Simulation summary

1. In₂AlGaSe₆ in P1, #1, using the In₂AlGaS₆ cell parameters: PBEsol calculated band gap 0.61 eV
2. Sn₅Ge₇ in C2, #5: r2SCAN+rVV10 (remark: doubtful: it includes the strain energy of another functional's geometry) formation energy 0.16 eV per atom
3. h-BN, ε = -3% along [112̄0], all other strain components zero: PBE (remark: doubtful) hole mass (harmonic mean over directions) 0.945 m_e
4. WSSe in P6̄m2, #187: GFN1-xTB (tight binding) (remark: doubtful: it relaxed to a cell whose proportions differ from the given one's by over 8%) volume 17.9 Å³ per atom
5. SnPd₄Te₅Se₅ in P3m1, #156, -2.25% uniaxial strain parallel to [11̄00]: r2SCAN+rVV10 mean transverse strain 1.116 %
6. HgCdSe₂ in P3m1, #156: PBE volume 30.2 Å³ per atom
7. TaP in P-6m2: optB88-vdW volume 16.0 Å³ per atom
8. Ge₂SbBiS₅ in P3m1, #156: rVV10 calculated smallest direct gap 0.515 eV
9. Ga4TeSe3 in P3m1: HSE06 calculated smallest direct gap 1.416 eV
10. Ti₂SiGe in Pmmm, #47, +2% (001) biaxial strain: PBE longest distance from Ti to its first shell of neighbours 2.900 Å, strain normal to the (001) plane -2.728 %
11. Ti₂CrN₃ in Immm, #71: PBE density 5.628 g/cm³, mean distance to the nearest neighbour 2.080 Å, lattice constant a 2.986 Å, lattice constant b 4.217 Å, lattice constant c 8.891 Å, mean distance from the Ti site to its 6 nearest neighbours 2.111 Å
12. GaAlAs₂ in P3m1, #156, P3m1 ordering, 33% unlike pairs: GFN1-xTB (tight binding) energy relative to the P3m1 order with 17% unlike pairs -8.280 meV/atom
13. Fe3CoB4 in Imm2: r2SCAN+rVV10 density of states within about 0.4 eV of the Fermi level 0.445 states/eV per atom, spin polarisation near the Fermi level -38.77 %, largest spin moment on one atom 1.866 μB
14. NaLaZr₂O₆ in Pmma, #51, +2.4% (010) biaxial strain: PBE electron effective mass 0.79 electron masses
15. W2CGe in R-3m: r2SCAN formation energy 0.22 eV per atom
16. SrMgH4 in Cmc21: PBEsol+D3(BJ) calculated smallest direct gap 3.008 eV
17. InAl₂As₃ in P3m1, #156, using the InAl₂Sb₃ cell parameters: HSE06 calculated smallest direct gap 0.186 eV
18. FeSb₂ in Fmmm, #69: LDA (VWN) (remark: not the ground state) magnetic moment 0.00 μB per atom
19. Be2NiCdAl2 in Pm, at 12 GPa: PBE lattice constant a 5.356 Å, lattice constant b 4.963 Å, lattice constant c 5.983 Å, density 5.235 g/cm³, mean distance to the nearest neighbour 2.257 Å, mean distance from the Cd site to its 9 nearest neighbours 2.657 Å
20. Ga₇P₄As₂Sb in Cm, #8: PBE0 calculated smallest direct gap 2.246 eV
21. ZrSi₆C₄Ge₃ in R3m, #160: PBE (remark: doubtful) density of states within about 0.4 eV of the Fermi level 0.286 states/eV per atom
22. CoFe₂ in Fmmm, #69: PBEsol density of states within about 0.2 eV of the Fermi level 0.695 states/eV per atom, mean Fermi velocity 3.790 10⁵ m/s, spin polarisation near the Fermi level -42.08 %, largest spin moment on one atom 2.522 μB
23. PtPdGeSi in Pm, #6: PBEsol volume 15.4 Å³ per atom
24. rhombohedral AlF₃, at a pressure of 4 GPa: PBE electron effective mass 0.54 electron masses
25. LiH₂OCl in Cmcm, #63, +0.75% (100) biaxial strain: PBE electron effective mass 0.48 electron masses
26. CoCrS₂Br₂, freestanding sheet, +1.6% equibiaxial in-plane strain: PBEsol largest spin moment on one atom 2.772 μB, energy relative to the unstrained cell 4.513 meV/atom, mean in-plane stress, positive in tension 1.766 N/m
27. NbP in I41md, -3% biaxial strain in the (110) plane, other dimensions held: PBEsol (remark: without LO-TO splitting) highest zone-center phonon 432 cm⁻¹; vs observed: unstrained NbP (I41md): highest zone-centre phonon = 391 cm⁻¹ (single crystal, Raman at room temperature)
28. Ta3VO10 in Pm, at 20 GPa: GLLB-SC hole mass (harmonic mean over directions) 2.396 m_e
29. TiCo in Pm3̄m, #221: PBEsol bulk modulus 177 GPa; vs observed: bulk modulus = 154 GPa
30. Ba₂TiSnO₆ in P4/mmm, #123: PBEsol (remark: doubtful) hole mass (harmonic mean over directions) 1.103 m_e
31. PbBi₂TiO₆ in R32, #155, at a pressure of 6 GPa: PBE volume 15.7 Å³ per atom
32. NaCuTiN₂ in P4̄m2, #115: PBEsol formation energy -0.66 eV per atom